Simulation summary

Formula & Symmetry & System & Theory & Remark & Result & experimental value \\
\hline
rutile GeO₂ & - & +1.2% biaxial strain parallel to (001) & rigid-ion Morse (force field) & - & total energy per atom referenced to zero strain 4.038 meV atom⁻¹; average of the two in-plane principal stresses (tension taken as positive) 5.565 GPa & - \\
CuAl3 & Pm-3m & - & optB88-vdW & - & volume per atom 15 Å^3/atom & - \\
ordered NbMoS₁.₅Se₂.₅ & No. 156 & - & DFT-PBEsol & doubtful & DOS within ~0.4 eV of E_F 0.378 states/eV per atom & - \\
Ga₂AlNP₂ & No. 156 & - & MACE-MPA-0 (machine-learned potential) & - & ΔE_f -0.3 eV atom⁻¹ & - \\
Ni & Im-3m & - & ADP (force field) & - & volume per atom 11 Å^3/atom & Ni (Fm-3m): volume 10.94 Å³/atom (293 K, diffraction) \\
PbSiGe₂ & No. 115 & +1.5% [100]/[001] shear strain & DFT-PBEsol & - & DOS within ~0.2 eV of E_F 0.091 states/eV per atom; total energy per atom referenced to zero strain 0.638 meV atom⁻¹; σ_shear 0.532 GPa & - \\
KScPb2O6 & Amm2 & at 8 GPa & PW91 & - & DOS within ~0.2 eV of E_F 0.061 states/eV per atom & - \\
NbAs & No. 109 & -2% biaxial strain parallel to (001) & PET-OMAD-S (machine-learned potential) & - & frequency of the lowest Γ-point optical mode (negative values denote imaginary frequencies) 140.2 cm-1 & - \\
Fe₂CoPdNi₄ & No. 47 & - & EAM (force field) & without LO-TO splitting & highest Γ-point phonon frequency 295 cm-1 & - \\
ScNbO4 & P-4m2 & at 3 GPa & GW (G0W0 from PBE) & doubtful: the step to a band edge, which was taken from another method's bands, may not hold here & theoretical E_g 3.0 eV & ScNbO4 (P2/c): optical gap 4.8 eV (from a fit with excitons, not a Tauc plot, at room temperature, by diffuse reflectance, on a powder) \\
hexagonal MnSb & - & - & DFT-PBE & - & magnetic moment per atom 1.6 μB/atom & saturation moment per atom 1.75 μB (0 K) \\
Cu2SSe & P4mm & on the lattice of Fe2SSe & rev-vdW-DF2 & - & DOS within ~0.2 eV of E_F 0.699 states/eV per atom; mean carrier speed at the Fermi energy 4.199 10⁵ m/s & - \\
ordered Cd₀.₇₅Hg₀.₂₅Te & No. 215 & - & Stillinger-Weber (force field) & - & Hill shear modulus 18.47 GPa; modulus of elasticity (Hill average) 48.40 GPa; elastic stiffness c11 61.57 GPa; elastic stiffness c12 33.03 GPa; elastic stiffness c44 21.94 GPa; ν (Hill average) 0.310 & - \\
CuSbTe₂ & No. 156 & - & DFT-r2SCAN & doubtful: it includes the strain energy of another functional's geometry & ΔE_f 0.1 eV atom⁻¹ & - \\
AgHV2O6 & R3 & - & vdW-DF-C09 & - & ΔE_f -1.8 eV atom⁻¹ & - \\
NiPt & I41/amd & - & LAK & - & DOS within ~0.2 eV of E_F 0.942 states/eV per atom; mean carrier speed at the Fermi energy 3.177 10⁵ m/s; spin polarisation near the Fermi level -71.28 %; largest on-site spin moment 0.993 μB & Ni0.5Pt0.5 (alloy, Fm-3m): ordered moment 0.28 μB (for Ni, magnetic diffuse neutron scattering) \\